Calculated properties

1. tetragonal PdO [P42/mmc], at 15 GPa: PET-OMAD-S (machine-learned potential) volume per atom 11.3 Å^3/atom; vs lab value: PdO (P42/mmc) at ambient pressure: volume = 12.23 Å³/atom (diffraction)
2. NaNCO [R3m], (0001) in-plane biaxial strain of -1.2%: r²SCAN lattice parameter along the a axis 3.518 angstrom, lattice constant c 15.15 angstrom, D_calc 1.993 g/cm³, mean NN distance 1.501 angstrom, minimum first-shell distance around N 1.185 angstrom, longest N bond length in the first coordination shell 1.185 angstrom; vs lab value: unstrained NaNCO (F5_1 type, R3m): density = 1.937 g/cm³; unstrained NaNCO (R3m): a = 3.576, c = 15.1 Å
3. BeZrSi [P63/mmc]: PET-OMAD-S (machine-learned potential) incompressibility 132 GPa
4. LiPbF3 [Pm-3m]: PBEsol formation enthalpy -2.56 eV/atom
5. w-BN [P6_3mc], pressurized to 9 GPa: PBEsol minimum optical phonon frequency ω_min at the Γ point (imaginary modes negative) 469.7 1/cm, mean κ_lat (T = 300 K) 821.6 W m⁻¹ K⁻¹, lattice thermal conductivity κ⊥ (normal to c) at 300 K 839.2 W m⁻¹ K⁻¹, lattice thermal conductivity in the c direction at 300 K 786.6 W m⁻¹ K⁻¹, orientation-averaged phonon thermal conductivity at 300 K for isotopically pure material 1503 W m⁻¹ K⁻¹; vs lab value: BN (hexagonal) at ambient pressure: thermal conductivity = 0.62 W/(cm K) (in the basal plane, 293 K, pyrolytic (CVD), turbostratic); BN (hexagonal, P63/mmc) at ambient pressure: thermal conductivity = 1.7 W/(m K) (polycrystal, along c, 298 K, pyrolytic BN, textured); BN (zinc blende, F-43m) at ambient pressure: thermal conductivity = 7.4 W/(cm K) (300 K, highest experimentally achieved)
6. CoCuAl2 [Fm-3m]: WC average DOS within approximately ±0.2 eV of the Fermi level 0.509 states/eV per atom, Fermi-surface average of vF 5.610 10⁵ m/s
7. cubic K2SiF6 [Fm-3m]: HSE06@PBE computed Eg^dir 9.799 eV; vs lab value: optical gap = 9.6 eV (powder, 7.3 K, exciton peak in synchrotron VUV luminescence excitation spectrum)
8. ordered Si0.5Sn0.5 [P-6m2]: PBEsol incompressibility 62 GPa
9. Mo, pressurized to 15 GPa: r²SCAN volume per atom 14.9 Å^3/atom; vs lab value: Mo (Im-3m) at ambient pressure: volume = 15.57 Å³/atom (diffraction)
10. ordered Zr0.5Ti0.5Ge [R-3m]: PBEsol volume per atom 18.3 Å^3/atom
11. Ti2CN [P4/mmm]: PBE volume per atom 9.9 Å^3/atom
12. Cs2AgInCl6 double perovskite: LDA volume per atom 26.4 Å^3/atom; vs lab value: volume = 28.68 Å³/atom (213 K, diffraction)
13. HfAu2Al [Fm-3m]: LDA formation enthalpy -0.58 eV/atom
14. GaBP2 [P-4m2], +2% biaxial strain in the (001) plane: PBEsol on HSE06 bands + spin-orbit coupling (remark: doubtful) one-third of the trace of the electron mobility tensor at 300 K 345.1 cm² V⁻¹ s⁻¹, 300 K electron mobility averaged within the strain plane 438.7 cm² V⁻¹ s⁻¹, electron mobility μ⊥ (perpendicular to the strained plane, T = 300 K) 157.8 cm² V⁻¹ s⁻¹, μh,⊥ (⊥ to strained plane, T = 300 K) 670.9 cm² V⁻¹ s⁻¹
15. cubic TiC, -1% uniaxial deformation along [111]: PBEsol electrical resistivity at 300 K 11.9 μΩ·cm; vs lab value: unstrained TiC (face-centred cubic, Fm-3m): resistivity = 68 μΩ cm (298 K)
16. ε-ZrH2 [I4/mmm]: PW91 computed E_gap 0.00 eV
17. ordered Ta0.5Nb0.5W [P4/mmm]: PBE formation enthalpy -0.07 eV/atom
18. ordered Sc0.5In0.25Al0.25N [R-3m]: RPBE computed E_gap 1.45 eV
19. Heusler ScPd2Al: PBEsol average DOS within approximately ±0.2 eV of the Fermi level 0.476 states/eV per atom, Fermi-surface average of vF 6.336 10⁵ m/s, isotropic shear modulus μ (Hill approximation) 42.30 GPa, aggregate Young's modulus Y (VRH) 115.7 GPa, single-crystal elastic constant C11 181.0 GPa, single-crystal elastic constant C12 128.2 GPa
20. Ti2CS [P6_3/mmc], pressurized to 10 GPa: vdW-DF-cx volume per atom 11.7 Å^3/atom; vs lab value: Ti2CS (P63/mmc) at ambient pressure: volume = 12.49 Å³/atom (diffraction)
21. KYS2 [R-3m], fixed KBiS2 cell: HSE06@PBE computed Eg^dir 4.211 eV
22. wurtzite AlN [P63mc], -2% biaxial strain in the (0001) plane: PBE+D3(BJ) volume per atom 10.1 Å^3/atom; vs lab value: unstrained AlN (P63mc): volume = 10.43 Å³/atom (diffraction)
23. ordered Mg0.5Zn0.5S0.5Se0.5 [Pmm2]: PBEsol longest Se bond length in the first coordination shell 2.538 angstrom
24. half-Heusler TiPtGe [F-43m]: GW (G₀W₀@PBEsol) computed Eg^dir 2.206 eV
25. Ca2ZnN2 [I4/mmm]: PBEsol lattice parameter along the a axis 3.542 angstrom, lattice constant c 12.44 angstrom, D_calc 3.693 g/cm³, mean NN distance 2.040 angstrom, minimum first-shell distance around Ca 2.371 angstrom, longest Ca bond length in the first coordination shell 2.513 angstrom; vs lab value: a = 3.583, c = 12.658 Å (powder X-ray diffraction)
26. AlBN2 [R3m], (11-20) in-plane biaxial strain of -1%: PBEsol εzz (z normal to the (11-20) plane) 0.652 %
27. TiRhCoAl [P4mm]: PBEsol incompressibility 202 GPa
28. rutile-type RuO2, +0.5% uniaxial deformation along [110]: PET-OMat-S (machine-learned potential) strain energy 0.313 meV per atom, uniaxial normal stress (compression negative) 1.946 GPa
29. CaAlSiH [P3m1], -2% biaxial strain in the (0001) plane: GW (G₀W₀@PBE) computed Eg^dir 1.806 eV
30. Rh: r2SCAN+rVV10 average DOS within approximately ±0.2 eV of the Fermi level 1.228 states/eV per atom, Fermi-surface average of vF 6.427 10⁵ m/s
31. cubic Li2S: WC volume per atom 15.6 Å^3/atom; vs lab value: volume = 15.62 Å³/atom (diffraction)
32. Nb2VCN2 [P-6m2]: PBEsol minimum optical phonon frequency ω_min at the Γ point (imaginary modes negative) 164.2 1/cm, 300 K lattice-scattering resistivity in the basal plane 11.79 μΩ·cm, phonon-induced electrical resistivity in the c direction at 300 K 72.69 μΩ·cm, electron-phonon coupling strength λ 0.223, conduction-electron mean free path at 300 K 9.296 nm